Calculated properties

PBEsol predicts that CoPd₃Ni₂Si₃ (space group I-4m2, no. 119) has a theoretical Eg of 0.00 eV.
LAK predicts that Mo₂N (dimolybdenum nitride) (space group R-3m, no. 166) has a theoretical Eg of 0.00 eV. In the lab, Mo2N (phase not stated) shows a band gap of 0 eV (a metal, no gap).
PBEsol predicts that Ga₂AlSb₃ (space group C2/m, no. 12) (-1% biaxial strain in the (001) plane) has a theoretical Eg of 0.00 eV.
PBE+D3(BJ) gives a two-dimensional (2D) nanosheet of AgInI₂ a theoretical Eg of 2.10 eV.
PBE+D3 predicts that Cu₆AlGe (space group Pmm2, no. 25) (+2% biaxial strain in the (100) plane, other dimensions held) has a theoretical Eg of 0.00 eV.
PBEsol predicts that ordered Hf₀.₂₅Ti₀.₇₅Si (space group Pmmm, no. 47) (+3% biaxial strain in the (001) plane) has a theoretical Eg of 0.00 eV.
LDA gives AlB₂N₂P (space group P-6m2, no. 187) (at 1 GPa) a theoretical Eg of 0.00 eV.
rev-vdW-DF2 gives TlSbPF (space group R3m, no. 160) (-0.75% uniaxial strain along [1-100]) a theoretical Eg of 0.00 eV.
PBEsol gives MgAl₂S₄ (magnesium thioaluminate) (space group Pnma, no. 62) (+1.5% biaxial strain in the (010) plane) a theoretical Eg of 2.84 eV. As measured, unstrained MgAl2S4 (Pnma) has a band gap of 4.33 eV (single crystal, 13 K, optical absorption).
HSE06@PBE predicts that Sr2BN2Cl (space group R-3m) has a theoretical Eg of 3.60 eV.
r²SCAN gives BaPbZr2O6 (space group Pmm2) a theoretical Eg of 3.91 eV.
LDA gives PbSnCl6 (space group Pmma) a theoretical Eg of 0.00 eV.
r²SCAN predicts that CaFeSi₂O₆ (space group C2/c, no. 15) (remark: doubtful: the gap is so narrow that the bands may be crossed or inverted) has a theoretical Eg of 0.05 eV.
HSE06@PBE gives NaLiNb₂O₆ (space group R3, no. 146) (+3% biaxial strain in the (11-20) plane) a theoretical Eg of 5.86 eV.
LAK gives Sc₃Al₂InN₆ (space group P-1, no. 2) (P-1 order with 43% unlike pairs) a theoretical Eg of 2.05 eV.
r²SCAN predicts that Na6PBi (space group P-6m2) has a theoretical Eg of 0.37 eV.